Q: What does PET-OMAD-S+D3(BJ) (machine-learned potential) give for trigonal Al5InSb6 [P31m, #157]?
A: The bulk modulus is 54 GPa.

Q: What does PBEsol give for tetragonal LaPdMnGe2 [I-4m2, #119]?
A: The bulk modulus is 107 GPa.

Task: estimate the PBEsol result for tetragonal HfSc2Ru2Ga [I4/mmm, #139].
Answer: bulk modulus 141 GPa

Task: estimate the r²SCAN+D3(BJ) result for monoclinic Sb2Te3 (antimony(III) telluride) [C2/m, #12].
Answer: bulk modulus 30 GPa
As measured, Sb2Te3 (alpha, rhombohedral, R-3m) has a bulk modulus of 36.1 GPa (powder, equation of state from earlier experiments).

Q: What does MACE-MPA-0 (machine-learned potential) give for orthorhombic Cu4ZnHgSn2Se4Te4 [Amm2, #38]?
A: The bulk modulus is 46 GPa.

Task: estimate the MACE-MPA-0 (machine-learned potential) result for Be2Mg5ZnS8 [C2].
Answer: bulk modulus 62 GPa

Task: estimate the r²SCAN result for monoclinic BaSrSi4 [P2/m, #10].
Answer: bulk modulus 59 GPa

Task: estimate the PET-OMat-S (machine-learned potential) result for monoclinic Co2Ni3Cu2 [Cm, #8].
Answer: bulk modulus 182 GPa

Task: estimate the PET-OMat-S (machine-learned potential) result for tetragonal Sr2Cu [I4/mcm, #140].
Answer: bulk modulus 20 GPa

Q: What does SOGGA give for monoclinic CuAgSi4P6 [Cm, #8]?
A: The bulk modulus is 103 GPa.

Task: estimate the PET-MAD-S 1.6+D3(BJ) (machine-learned potential) result for monoclinic Al4InAs2Sb3 [Cm, #8].
Answer: bulk modulus 56 GPa

Task: estimate the HSE06 result for Ti3V3Pt2 [R32].
Answer: bulk modulus 212 GPa

Q: What does MACE-MPA-0 (machine-learned potential) give for tetragonal Ge3Si2C [I-4m2, #119]?
A: The bulk modulus is 99 GPa.

Task: estimate the PET-OMAD-S (machine-learned potential) result for monoclinic CsBr2 [C2/m, #12].
Answer: bulk modulus 10 GPa

Task: estimate the PBEsol result for cubic Pu4Sb3P [Pm-3m, #221].
Answer: bulk modulus 68 GPa

Task: estimate the PBEsol result for tetragonal Ag2HgSiS4 [I-42m, #121].
Answer: bulk modulus 68 GPa